Calculated properties

## Co2Ni3As2, (010) film, about 11 Å thick (on the ordered crystal's own axes), with Fe for the outermost Co
HSE results
calculated band gap: 0.00 eV

## Sn<sub>2</sub>ZnHf<sub>6</sub> (space group P-62m)
HISS results
calculated band gap: 0.00 eV

## SnAg<sub>2</sub>STe<sub>2</sub> (space group Cmc2<sub>1</sub>), (100) surface, 13.2 Å film
HSE results
calculated band gap: 1.06 eV

## LiScPdSn (space group F-43m), (110) surface, 6.8 Å film
MGGAC results
calculated band gap: 0.00 eV

## NiPt<sub>2</sub>Y<sub>3</sub> (space group P4/mmm), (110) surface, 12.1 Å film
r²SCAN results
calculated band gap: 0.00 eV

## AuKC<sub>2</sub> (space group P4/mmm), (110) surface, 9.0 Å film
GGA-PBEsol results
calculated band gap: 1.79 eV

## Hg<sub>2</sub>Cu<sub>4</sub>Si<sub>2</sub>S<sub>4</sub>TeSe<sub>3</sub> (space group P1)
GGA-PBEsol results
remark: doubtful: the gap is so narrow that the bands may be crossed or inverted
calculated band gap: 0.04 eV

## LiTaIrAl (space group F-43m), (110) surface, 6.5 Å film
r²SCAN results
calculated band gap: 0.00 eV

## Mo<sub>2</sub>W<sub>3</sub>Nb (space group Imma), (001) surface, 9.0 Å film
r2SCAN+SOC results
calculated band gap: 0.00 eV

## α-iron disilicide
SG4 results
calculated band gap: 0.00 eV
measured: FeSi2 (β, Cmce): band gap 0.86 eV (quasidirect)

## HfZrGa2 (space group I-4m2)
HSE results
calculated band gap: 0.00 eV

## diantimony triselenide (space group P2<sub>1</sub>/m), (010) surface, 4.0 Å film
HISS results
calculated band gap: 2.63 eV
measured: bulk Sb2Se3 (phase not stated): band gap 1.18 eV (direct)

## MnCaCl6 (space group C2, no. 5), two-dimensional structure, 2 monolayers
rVV10 results
calculated band gap: 1.47 eV

## Ni<sub>2</sub>Fe, thin film exposing the (001) face, about 9 Å thick
r²SCAN results
calculated band gap: 0.00 eV

## Ba2ThCu2Se5 (space group C2/m), (010) surface, 4.2 Å film
HSEsol results
calculated band gap: 2.71 eV

## silver monochloride (space group P4<sub>2</sub>/mnm), (110) surface, 22.5 Å film
HSE results
remark: doubtful: the cells may differ in a second way, such as a distortion that only some of them made, so their differences needn't come from the stated change
calculated band gap: 2.44 eV
measured: bulk AgCl (Fm-3m): band gap 3.25 eV (4.2 K, optical absorption)

## CoFe<sub>2</sub> (space group I4/mmm), (110) surface, 7.9 Å film
HSE results
calculated band gap: 0.00 eV

## ordered Ta<sub>0.625</sub>Nb<sub>0.375</sub> (space group P4/mmm), (110) surface, 9.3 Å film
HSE results
calculated band gap: 0.00 eV

## SrY2F8 (space group C2/m)
DD-PBE0 results
calculated band gap: 11.91 eV

## CoAl2Si2 (space group C2/m), (010) surface, 3.7 Å film
HSE results
calculated band gap: 0.00 eV

## SrLa2Ag6 (space group P6/mmm)
r²SCAN results
calculated band gap: 0.00 eV

## Sn<sub>3</sub>Nb<sub>4</sub> (space group I4/mmm), (101) surface, 3.5 Å film
HISS results
calculated band gap: 0.00 eV

## RbWCl6 (space group R-3m)
LDA results
remark: doubtful: a missing or small moment may come from starting with too little spin, or none
calculated band gap: 0.00 eV

## Sn<sub>3</sub>In<sub>8</sub> (space group C2/m), (110) surface, 8.7 Å film
WC results
calculated band gap: 0.00 eV